With PBEsol+DMFT, we obtain for B20 CrGe (P213, No. 198) (uniaxially strained by +0.75% along [111]) a maximum PM-phase persistent d-shell moment of 0.948 μB, a max. instantaneous d moment of 2.211 μB and a mass enhancement factor of 1.991.
With DFT-PBEsol, we obtain for Fe2CoNiGe8 (Immm, No. 71) a net magnetic moment μ of 0.1 μB per atom.
Calculations on BaAg2TlSe4 (I-42m, No. 121) with DFT (LDA) yield a volume per atom of 26 Å³/atom.
Calculations on MoN (P63/mmc) (-1% biaxial strain in the (11-20) plane) with CHGNet 0.3.0 (machine-learned potential) yield a volume per atom of 10 Å³/atom. Experiment gives unstrained MoN (P63mc) a volume of 10.01 Å³/atom (diffraction).
Calculations on Fr2PdH4 (I4/mmm, No. 139) with PET-MAD-S 1.6 (machine-learned potential) yield a Voigt–Reuss–Hill shear modulus of 3.42 GPa, a VRH Young's modulus of 9.28 GPa, a second-order elastic constant C11 of 12.17 GPa, a second-order elastic constant C12 of 9.90 GPa, a second-order elastic constant C13 of 7.18 GPa and a second-order elastic constant C33 of 27.58 GPa.
Calculations on Bi2RuFeO6 (P4/mmm, No. 123) with MS2 (remark: doubtful: the run may have ended in a false, metastable or unconverged electronic or spin state) yield a net magnetic moment μ of 0.2 μB per atom.
Calculations on ordered Hg0.375Mg0.625S0.875Se0.125 (P3m1, No. 156) with DFT (LDA) yield a m_e* of 0.13 m₀.
With DFT-HSE06, we obtain for Bi2Se3 (P31c, No. 159) (+2% biaxial strain parallel to (10-10)) (remark: doubtful) a harmonic average of the effective mass of holes over crystal directions of 0.607 m₀. Experiment gives unstrained Bi2Se3 (R-3m) a hole mass of 0.125 m_e.